First-principles data

Li2MnBr4 (Cmmm) by PBEsol+U -> largest spin moment on one atom 4.601 μB
PtNiF2 (11-20) (R-3m), film thickness 7.0 Å by HSE12 -> largest spin moment on one atom 1.798 μB
α-Cu3V2O8 (P-1), (001) surface, 6.1 Å film by HSE06 -> largest spin moment on one atom 0.741 μB
Ca2Al2O5 (Ima2), Nb substituting for Ca, 1 in 8 by HSE06 (remark: doubtful: two programs disagree under PBEsol) -> largest spin moment on one atom 1.667 μB
Ti10Ga3As3 (P-62m), vanadium substituting for Ti (next to 2 As, 3 Ga and 10 Ti), site fraction 1/20 by HSE12 -> largest spin moment on one atom 2.133 μB
Na2MgIrO4 (P2/m) by HSE06 -> largest spin moment on one atom 0.587 μB
3C-GaP, Se substituting for Ga (Se(Ga)), 3.7% Se-doped by HSE06 -> largest spin moment on one atom 0.150 μB
LiCrSe2 (P-3m1), (11-20) surface, 10.9 Å film by HSE06 -> largest spin moment on one atom 3.174 μB
RbK2OsO4 (I-4m2), (100) surface, 15.8 Å film by rMS-RPBEl -> largest spin moment on one atom 0.648 μB
Cr4AlTe8 (F-43m), (001) surface, 16.6 Å film by HISS -> largest spin moment on one atom 3.527 μB
MnBiS2Br (100) (C2/m), film thickness 6.2 Å by r²SCAN+rVV10 (remark: not the ground state) -> largest spin moment on one atom 4.501 μB
Cr2Se2ClI (Pmm2) by r²SCAN+rVV10 -> largest spin moment on one atom 3.015 μB
BaVRuO6 (11-20) (P312), film thickness 7.7 Å by HSE12 (remark: not the ground state) -> largest spin moment on one atom 1.294 μB
LiHFeAsO5 (P-1) by PBEsol (remark: not the ground state) -> largest spin moment on one atom 3.979 μB
KMnCl3 (P-1) by r²SCAN+rVV10 -> largest spin moment on one atom 4.378 μB [measured: KMnCl3 (orthorhombic, Pnma): ordered moment 3.78 μB (for Mn, 1.4 K)]
CsK2RhO2 (I4/mmm) by r²SCAN+D3(BJ)-ATM -> largest spin moment on one atom 1.177 μB
CdI2-type VBr2 (P-3m1), sheet, 1 layer by HSE06+D3 (remark: not the ground state) -> largest spin moment on one atom 2.697 μB
NiTl2OsO6 (Fm-3m) by SOGGA (remark: not the ground state; doubtful: the moment doesn't fit the electron count, so bands are partly filled on this k-mesh) -> largest spin moment on one atom 1.590 μB
NaAlPH (P6_3mc), neutral P-site vacancy (V(P)), 72-site supercell by HSE06 -> largest spin moment on one atom 0.060 μB
orthorhombic CuGeO3 (Pmma) by HSE06+D3(BJ) (remark: not the ground state) -> largest spin moment on one atom 0.775 μB
V5S8 (C2/m) by r2SCAN -> largest spin moment on one atom 1.929 μB [measured: ordered moment 1.5 μB (for V, neutron diffraction)]
TiMnO4 (001) (P2/c), film thickness 4.9 Å by r²SCAN+rVV10 (remark: not the ground state) -> largest spin moment on one atom 2.520 μB
Na2ZrF6 (P-31m), neutral Zr-on-Na antisite (Zr(Na)), 27-site supercell by r2SCAN (remark: doubtful) -> largest spin moment on one atom 0.810 μB
tavorite FeSO4F (C2/c) by r²SCAN+rVV10 (remark: not the ground state) -> largest spin moment on one atom 4.136 μB [measured: ordered moment 4.32 μB (for Fe, 2 K, neutron powder diffraction)]
NaCuF3 (100) (Pnma), film thickness 8.3 Å by HSE06 -> largest spin moment on one atom 0.836 μB
Cs2NiBr5 (100) (I4mm), film thickness 18.8 Å by PBEsol -> largest spin moment on one atom 0.655 μB
gamma-MnO2 (C2/m) by r²SCAN+rVV10 (remark: not the ground state) -> largest spin moment on one atom 2.643 μB [measured: MnO2 (rutile, P42/mnm): ordered moment 2.34 μB (for Mn, neutron scattering)]
CsAgRuBr3Cl3 (P1) by PBEsol -> largest spin moment on one atom 1.168 μB, energy of mixing from CsAgRuCl6 and CsAgRuBr6 in the P312 structure -1.042 meV/atom
HNiOCl (010) (R3m), film thickness 4.9 Å by PBEsol+SOC -> largest spin moment on one atom 1.511 μB, largest orbital moment on one atom, in size 0.174 μB
NiO (R-3m) by LDA -> largest spin moment on one atom 1.157 μB [measured: ordered moment 2 μB (rhombohedral, for Ni, neutron diffraction)]
CsKMnCl4Br2 (I-4m2) by PBEsol -> largest spin moment on one atom 2.878 μB, magnetocrystalline anisotropy (positive for an easy axis) -0.054 meV/atom, magnetocrystalline anisotropy per volume (positive for an easy axis) -0.306 MJ/m³, orbital moment of the most magnetic element -0.005 μB, energy of mixing from K2MnCl4Br2 and Cs2MnCl4Br2 in the I4/mmm structure 6.032 meV/atom
ZnVO3 (Cmcm), (010) surface, 15.2 Å film by PBEsol -> largest spin moment on one atom 0.773 μB